GW (G0W0@PBE) run on B1 NaF finished: computed Eg = 10.6 eV [lab value: band gap = 11.5 eV]
DFT-PBEsol run on rhombohedral ordered Mg0.5Zn0.5O (space group #160), -0.8% biaxial strain in the (0001) plane finished: unit-cell parameter a = 3.208 Å, unit-cell parameter c = 15.80 Å, calculated density = 4.303 g cm⁻³, average nearest-neighbour interatomic distance = 1.963 Å, distance from oxygen to the closest atom in its first coordination shell = 1.957 Å, d_max from O to its first coordination shell = 1.979 Å
PBE+U run on trigonal Mn2LiNa3O6 (space group #162) finished: unit-cell parameter a = 5.102 Å, unit-cell parameter c = 5.518 Å
DFT-PBEsol run on orthorhombic Hg3CdMgTe5 (space group #44) finished: modulus of rigidity (Hill average) = 13.22 GPa, VRH Young's modulus = 35.75 GPa, polycrystalline Poisson's ratio ν (Hill average) = 0.352, longitudinal wave speed cL in a polycrystal = 2.944 km/s, polycrystalline transverse sound velocity = 1.407 km/s, θD from elastic constants = 145.1 K
DFT-PBE run on rhombohedral AlLiO2 (space group #160), at 4.5 GPa finished: computed Eg = 5.7 eV
DFT-PBEsol run on orthorhombic AlMo (space group #65), +4.5% uniaxial strain along [100], other dimensions held (remark: doubtful) finished: Fermi-surface average of vF = 5.786 10⁵ m/s, total energy per atom referenced to zero strain = 25.39 meV atom⁻¹
PBE+D3(BJ) run on MoReS3Se (space group P3m1), +0.5% biaxial strain in the (0001) plane finished: relative change in the (0001) interplanar spacing = -0.437 %
WC run on L12 LaTl3 (space group Pm-3m) finished: formation energy per atom = -0.4 eV per atom [lab value: formation enthalpy = -43.27 kcal/mol (AuCu3 type, 298 K, DTA)]
DFT-PBE run on monoclinic Mn2PI (space group #8), -3% uniaxial strain along [100], other dimensions held finished: computed direct band gap = 0.706 eV
DFT-PBE run on tetragonal Cu2Pt (space group #139) finished: ρ0λ within the basal plane = 7.548 10⁻¹⁶ Ω m², ρ0λ along c = 10.72 10⁻¹⁶ Ω m²
CHGNet 0.3.0 (machine-learned potential) run on rhombohedral NiO (space group #166) finished: volume per atom = 9 Å3/atom [lab value: NiO (Fm-3m): volume = 9.12 Å³/atom (diffraction)]
DFT-r2SCAN run on tetragonal NiPtRu2 (space group #123), on the lattice of Fe2PtNi finished: magnetic moment per atom = 0.7 μ_B/atom
DFT-PBEsol run on rock-salt AlAs (space group Fm-3m) finished: B0 = 90 GPa [lab value: AlAs (F-43m): bulk modulus = 78.1 GPa]
DFT-PBEsol run on SrZrTe3 (space group P63/mmc), on the lattice of BaZrTe3 (remark: doubtful) finished: density of states within about 0.2 eV of the Fermi energy = 0.416 states/eV per atom
MACE-MPA-0 (machine-learned potential) run on hexagonal Ti6BSi2 (space group #189), +0.8% biaxial strain in the (0001) plane finished: volume per atom = 15 Å3/atom [lab value: unstrained Ti6BSi2 (P-62m): volume = 14.86 Å³/atom (diffraction)]
DFT-r2SCAN run on Ru4Ge3Si (space group R3), -2.25% biaxial strain in the (0001) plane finished: volume per atom = 14 Å3/atom
DFT-PBE run on tetragonal Pb2LaNaO6 (space group #121), on the lattice of NaLaSn2O6 finished: hole effective mass (harmonic mean over directions) = 0.645 m₀
SevenNet-0 (machine-learned potential) run on tetragonal PbZrSr2O6 (space group #87) finished: formation energy per atom = -2.5 eV per atom
vdW-DF-cx run on orthorhombic AuPb2SbS4 (space group #47), at 1.5 GPa finished: density of states within about 0.2 eV of the Fermi energy = 0.153 states/eV per atom
DFT (LDA) run on tetragonal Ni3Co3Fe2 (space group #115) finished: magnetic moment per atom = 1.5 μ_B/atom
DFT-PBE run on orthorhombic Ru5CoLu2B4 (space group #65), +1% biaxial strain in the (010) plane finished: density of states within about 0.4 eV of the Fermi energy = 0.654 states/eV per atom
DFT-PBEsol run on zinc-blende Si0.5Ge0.5 (space group #216), -0.8% biaxial strain in the (001) plane finished: computed direct band gap = 1.709 eV
DFT-PBEsol run on hexagonal ZnTe (space group #186), -3% uniaxial strain along [0001] finished: volume per atom = 27 Å3/atom [lab value: unstrained ZnTe (P63mc): volume = 27.59 Å³/atom (diffraction)]
RPBE run on NbMoSe4, sheet finished: WF = 5.5 eV